Simulation summary

TaMnNi5Rh in Pmmm, -1.6% uniaxial strain along [010] by PBEsol -> atomic volume 11.7 A^3/atom
HgZn3STe3 in R3m, -0.75% biaxial strain in the (0001) plane by r2SCAN -> atomic volume 27.6 A^3/atom
CoTe₄Ti₂ in C2/m by MACE-MPA-0 (machine-learned potential) -> atomic volume 22.4 A^3/atom
Fe₃H₈O₁₂P₂ in P2₁/c by CHGNet 0.3.0 (machine-learned potential) -> atomic volume 9.3 A^3/atom; vs expt.: volume = 8.92 Å³/atom (4 K, diffraction)
Al₃Hf₂Zr₂ in P6/mmm by r2SCAN -> atomic volume 19.4 A^3/atom
CoIn₃ in P4₂/mnm, -0.8% (100) biaxial strain by PET-MAD-S 1.6 (machine-learned potential) -> atomic volume 20.2 A^3/atom; vs expt.: unstrained CoIn3 (P42/mnm): volume = 20.70 Å³/atom (diffraction)
C40 Si₂Ta, -0.75% (0001) biaxial strain by PBEsol -> atomic volume 14.1 A^3/atom; vs expt.: unstrained Si2Ta (P6422): volume = 14.47 Å³/atom (diffraction)
CaAgSb in P-6m2 by vdW-DF3-opt2 -> atomic volume 25.3 A^3/atom; vs expt.: CaAgSb (Pnma): volume = 24.75 Å³/atom (diffraction)
C₈H₄Sb₂ in P2₁/c by r2SCAN+D3(BJ) -> atomic volume 16.6 A^3/atom
K₃SeTaTe₃ in Cm, Cm-ordered, unlike-pair fraction 44% by r2SCAN -> atomic volume 38.2 A^3/atom
FeS₄Ti₂ in C2/m, at p = 2 GPa by PBEsol -> atomic volume 14.4 A^3/atom
DyLi2Pb in Fm-3m by r2SCAN -> atomic volume 20.9 A^3/atom
B₂Ce₂PtRh₅ in I4/mmm by PBEsol -> atomic volume 14.9 A^3/atom
BaPdZn₃ in Pm-3m by r2SCAN -> atomic volume 23.4 A^3/atom
C₂TaTi₃Tl₂ in P3m1 by r2SCAN -> atomic volume 15.4 A^3/atom
MnRu₅Si₄ in P4/mmm by HSE06 (remark: not the ground state) -> atomic volume 12.6 A^3/atom